Simulation summary

formula	space group	system	functional	remark	result	lab value
SrCuPS4	Cc	-	r²SCAN	-	average volume per atom 22.3 Å^3/atom	-
GeAs (germanium monoarsenide)	I4mm, #107	(110) facet	r2SCAN+rVV10	-	electron work function 4.51 eV	-
Ir<sub>4</sub>PrB<sub>4</sub>	P4<sub>2</sub>/n, #86	-	r²SCAN	-	density 13.52 g/cm^3; E<sub>hull</sub> (compound itself excluded from the hull) -31 meV/atom; density of states at the Fermi level 0.26 per eV per atom	-
LaCCl	C2/m, #12	-	r2SCAN+rVV10	-	density 4.46 g/cm^3; E<sub>hull</sub> (compound itself excluded from the hull) 33 meV/atom; cohesion energy 5.96 eV/atom; density of states at the Fermi level 0.34 per eV per atom	-
MgLa<sub>2</sub>O<sub>4</sub>	I4/mmm, #139	-	r²SCAN	-	magnetic moment 0.00 μ_B/atom	-
ZnTe, doped with 10^16.7 cm⁻³ Cu, grown at 420 °C with anion share 0.6	-	-	our DFT code (r2SCAN)	an upper limit	log10 of the number of compensating elementary charges per cm³ 12	-
TlBO<sub>3</sub>	R-3c, #167	-	r2SCAN with spin-orbit coupling	-	spin splitting at the top of the valence band with the r2SCAN meta-GGA 0.000 meV; valence-band-edge Rashba constant calculated with r²SCAN 0.00 eV Å; CBM spin splitting (r2SCAN) 0.000 meV; CBM Rashba splitting parameter calculated with r²SCAN 0.00 eV Å; valley splitting at the valence band maximum (r2SCAN) 0.000 meV	-
Ta-doped WSe<sub>2</sub> (10^20.51 cm⁻³) grown at 1100 °C with an anion share of 0.7	-	-	our DFT code (r2SCAN)	-	log₁₀ of the hole density in cm⁻³ 20.51; thermal ionisation energy of the acceptor 0.0911 eV; base-10 logarithm of the equilibrium solubility in cm⁻³ 21.02; μ − μ<sub>sat</sub> -0.341 eV	-
HgLu<sub>2</sub>S<sub>4</sub>(001) surface	P-1, #2	-	r2SCAN+rVV10	-	γ<sub>surf</sub> 0.21 J m-2	-
Li<sub>4</sub>AsCl	I4<sub>1</sub>/a, #88	-	r²SCAN	-	average volume per atom 18.9 Å^3/atom	-
CuGaSe<sub>2</sub> grown at 950 °C (anion share 1, Cu share 1) with Be at a doping level of 10^18.5 cm⁻³	-	-	VASP (PBEsol with hybrid band edges)	-	log₁₀ of the hole density in cm⁻³ 18.58; log10 of the number of compensating elementary charges per cm³ 20.54; μ − μ<sub>sat</sub> -0.624 eV	-
Zn<sub>4</sub>Zr<sub>3</sub>Mg<sub>2</sub>	I4/mmm, #139	-	GGA-PBE	-	average volume per atom 18.8 Å^3/atom	-
rhombohedral AlBiO<sub>3</sub>	R3c, #161	-	HSE	-	calculated band gap 4.10 eV	-
BaAlO<sub>4</sub>B	Cccm, #66	-	r²SCAN	-	magnetic moment 0.00 μ_B/atom	-
Zr3Ni	Cmcm	no spin	r²SCAN	-	formation energy -0.15 eV/atom	-
V<sub>2</sub>CN(10-12) surface	P6<sub>3</sub>/mmc, #194	-	r2SCAN+rVV10	-	γ<sub>surf</sub> 3.13 J m-2	-
Hf<sub>2</sub>N<sub>2</sub>Te	P-3m1, #164	-	r²SCAN	-	magnetic moment 0.00 μ_B/atom	-
SrNI	C2/m, #12	-	vdW-DF-cx	-	exfoliation energy per unit area 13.8 meV/Å^2	-
GaZnON	Pmc2<sub>1</sub>, #26	-	r2SCAN+rVV10	-	calculated band gap 0.77 eV	-
NiLi<sub>2</sub>O<sub>2</sub>	P-3m1, #164	-	r²SCAN	-	average volume per atom 8.3 Å^3/atom	NiLi2O2 (Immm): volume = 9.39 Å³/atom (diffraction)
NaGe<sub>2</sub>AsCl<sub>14</sub>	P-31c, #163	-	vdW-DF-cx	-	density 2.17 g/cm^3; E<sub>hull</sub> (compound itself excluded from the hull) 20 meV/atom	-
ThSiTe(001) surface	I4/mmm, #139	-	r2SCAN+rVV10	-	γ<sub>surf</sub> 0.38 J m-2	-
Ca2HgBr6	R-3	-	rev-vdW-DF2	-	average volume per atom 31.4 Å^3/atom	-
LiY2BCl2	P-3m1	-	r²SCAN	-	average volume per atom 20.3 Å^3/atom	-
2H-carborundum	-	-	r²SCAN	-	B<sub>0</sub> 228 GPa	SiC (phase not stated): bulk modulus = 227 GPa
Na<sub>3</sub>ON<sub>3</sub>	I4/mcm, #140	-	r²SCAN	-	magnetic moment 0.00 μ_B/atom	-
DyPt₂Si₂	I4/mmm, #139	-	r²SCAN	4f levels left out	calculated band gap 0.00 eV	-
HfPt5	P-62m	-	r²SCAN	-	average volume per atom 15.9 Å^3/atom	-
Na4TeI2	R-3m	(0001) surface	r2SCAN+rVV10	-	ionization potential (IP) 6.05 eV	-
Tm5Pd2Cd	I4/mcm	-	r²SCAN	-	formation energy -0.60 eV/atom	-
Li-doped ZnTe (10^19.7 cm⁻³) grown at 900 °C with an anion share of 1	-	-	HSE (33% exact exchange) with PBEsol spin-orbit shift	-	thermal ionisation energy of the acceptor 0.0447 eV	-
rock-salt magnesium monosulfide	-	-	r²SCAN	-	B<sub>0</sub> 80 GPa	bulk modulus = 78.9 GPa (powder, high-pressure equation of state)